Simulation summary

Calculations on Al₂GaInO₆ (Cm) (+0.5% biaxial strain parallel to (001)) with DFT (LDA) yield a unit cell dimension a of 11.42 Å, a lattice constant b of 2.999 Å, a lattice constant c of 6.152 Å, a theoretical density of 5.467 g/cm^3, an average distance from each atom to its closest neighbor of 1.868 Å and a shortest bond length from O to its first coordination sphere of 1.743 Å.

Calculations on FeSrCO₂ (P4/mmm) (FM state) with DFT-PBE yield a unit cell dimension a of 4.046 Å, a lattice constant c of 3.638 Å, a theoretical density of 5.226 g/cm^3 and an average distance from each atom to its closest neighbor of 2.081 Å.

With DFT (r2SCAN), we obtain for ZnHgSTe (P3m1) (+0.75% biaxial strain parallel to (0001)) a unit cell dimension a of 4.295 Å, a lattice constant c of 13.81 Å, a theoretical density of 6.409 g/cm^3, an average distance from each atom to its closest neighbor of 2.538 Å, a shortest bond length from Hg to its first coordination sphere of 2.560 Å and a d_max from Hg to its first coordination shell of 2.825 Å.

Calculations on LiVNbO4 (P4322) with PBE+U yield a unit cell dimension a of 6.153 Å and a lattice constant c of 8.735 Å.

With DFT-PBE, we obtain for Co3InN (Pm-3m) (-1% uniaxial strain along [111]) a unit cell dimension a of 3.848 Å, a theoretical density of 8.908 g/cm^3, an average distance from each atom to its closest neighbor of 2.081 Å, a shortest bond length from N to its first coordination sphere of 1.924 Å, a d_max from N to its first coordination shell of 1.924 Å and an avg. transverse strain ε_T of 0.310 %. As measured, unstrained Co3InN (Pm-3m) has a = 3.854 Å (powder diffraction).

Calculations on Zn₂Ga₂InAlO₈ (Pm) (-1% uniaxial strain parallel to [100]) with DFT-PBEsol yield a unit cell dimension a of 5.546 Å, a lattice constant b of 3.225 Å, a lattice constant c of 8.742 Å, a theoretical density of 5.856 g/cm^3, an average distance from each atom to its closest neighbor of 1.936 Å and a shortest bond length from O to its first coordination sphere of 1.847 Å.

With DFT-PBEsol, we obtain for Zn₃Cd₃Mg₂O₈ (P3m1) (+1.2% biaxial strain parallel to (11-20)) a unit cell dimension a of 3.373 Å, a lattice constant c of 22.31 Å, a theoretical density of 5.437 g/cm^3, an average distance from each atom to its closest neighbor of 2.010 Å, a shortest bond length from Cd to its first coordination sphere of 2.156 Å and a d_max from Cd to its first coordination shell of 2.216 Å.

With DFT-PBEsol, we obtain for CaMgOS (R3m) (at 7.5 GPa) a unit cell dimension a of 3.429 Å, a lattice constant c of 16.93 Å, a theoretical density of 3.248 g/cm^3, an average distance from each atom to its closest neighbor of 2.348 Å, a shortest bond length from Mg to its first coordination sphere of 2.303 Å and a d_max from Mg to its first coordination shell of 2.443 Å.

With DFT-PBEsol, we obtain for C14 Laves phase NbFe2 (P63/mmc) (-1.5% biaxial strain in the (0001) plane) (remark: doubtful) a unit cell dimension a of 4.645 Å, a lattice constant c of 7.841 Å, a theoretical density of 9.274 g/cm^3, an average distance from each atom to its closest neighbor of 2.445 Å, a shortest bond length from Fe to its first coordination sphere of 2.271 Å and a d_max from Fe to its first coordination shell of 2.392 Å. Experimentally, unstrained NbFe2 (MgZn2 type, P63/mmc) has a = 4.82, c = 7.87 Å (inclusions in sintered Nd-Fe-B magnet).

Calculations on wurtzite InN (P6₃mc) (-1.5% biaxial strain parallel to (0001)) with DFT-PBEsol yield a unit cell dimension a of 3.478 Å, a lattice constant c of 5.771 Å, a theoretical density of 7.077 g/cm^3, an average distance from each atom to its closest neighbor of 2.138 Å, a shortest bond length from In to its first coordination sphere of 2.138 Å and a d_max from In to its first coordination shell of 2.152 Å. In the lab, unstrained InN (P63mc) shows a = 3.533, c = 5.693 Å (300 K). In the lab, unstrained InN (wurtzite, P63mc) shows a density of 6810 kg/m³ (300 K).

Calculations on Mn₂Ba₂OSe₂F₂ (I4/mmm) (ISPIN = 1) with DFT-PBEsol yield a unit cell dimension a of 3.982 Å, a theoretical density of 6.509 g/cm^3 and an average distance from each atom to its closest neighbor of 2.371 Å. In experiments on Mn2Ba2OSe2F2 (I4/mmm), a = 4.276, c = 19.592 Å (powder, 295 K, X-ray Rietveld refinement).

With DFT (r2SCAN), we obtain for PdIrSi₂ (Pmn2₁) (-3% biaxial strain parallel to (001)) a unit cell dimension a of 3.404 Å, a lattice constant b of 5.284 Å, a lattice constant c of 6.232 Å, a theoretical density of 10.51 g/cm^3, an average distance from each atom to its closest neighbor of 2.386 Å and a shortest bond length from Ir to its first coordination sphere of 2.404 Å.

With PBE+D3(BJ), we obtain for CuLiBr₂ (P-4m2) (-1.5% biaxial strain parallel to (001)) a unit cell dimension a of 4.065 Å, a lattice constant c of 5.276 Å, a theoretical density of 4.386 g/cm^3, an average distance from each atom to its closest neighbor of 2.477 Å, a shortest bond length from Li to its first coordination sphere of 2.477 Å and a d_max from Li to its first coordination shell of 2.477 Å.

Calculations on RuCo2NiSi8 (Pmmm) with DFT-PBEsol yield a unit cell dimension a of 3.757 Å, a lattice constant b of 5.533 Å, a lattice constant c of 7.591 Å, a theoretical density of 5.286 g/cm^3 and an average distance from each atom to its closest neighbor of 2.315 Å.

With DFT-PBE, we obtain for SnCs₂I₆ double perovskite (-2% uniaxial strain parallel to [111]) a unit cell dimension a of 12.01 Å, a theoretical density of 4.396 g/cm^3, an average distance from each atom to its closest neighbor of 3.196 Å, a shortest bond length from Sn to its first coordination sphere of 2.909 Å, a d_max from Sn to its first coordination shell of 2.909 Å and an avg. transverse strain ε_T of 0.525 %. In the lab, unstrained SnCs2I6 (cubic, Fm-3m) shows a = 11.628 Å (powder, 298 K, XRD Rietveld refinement).

With PBE+D3(BJ), we obtain for PtMo₂TiS₈ (P3m1) a unit cell dimension a of 3.228 Å, a lattice constant c of 23.53 Å, a theoretical density of 5.406 g/cm^3, an average distance from each atom to its closest neighbor of 2.407 Å, a shortest bond length from Pt to its first coordination sphere of 2.346 Å and a d_max from Pt to its first coordination shell of 2.495 Å.